Task: estimate the HSE06 hybrid DFT result for ZnMg3O4 (space group Cmmm).
Answer: computed bandgap 5.29 eV

Task: estimate the r2SCAN meta-GGA result for NiZr3 (001) (space group Cmcm) (nonmagnetic calculation).
Answer: WF 3.04 eV

When RuPrSi (P4/nmm) is measured, the volume is 20.15 Å³/atom (diffraction).
Task: estimate the r2SCAN meta-GGA result for RuPrSi (space group P4/nmm).
Answer: V/N 20.9 Å^3/atom

Task: estimate the VASP (PBEsol with hybrid band edges) result for GaSe doped to 10^17 cm⁻³ with cadmium and grown at 900 °C in 10^−2.5 bar of hydrogen with the anion chemical potential a fraction 0.9 of the way from the anion-poor to the anion-rich limit (remark: in holes, at the solubility limit).
Answer: log10 doping limit (cm⁻³) 16.45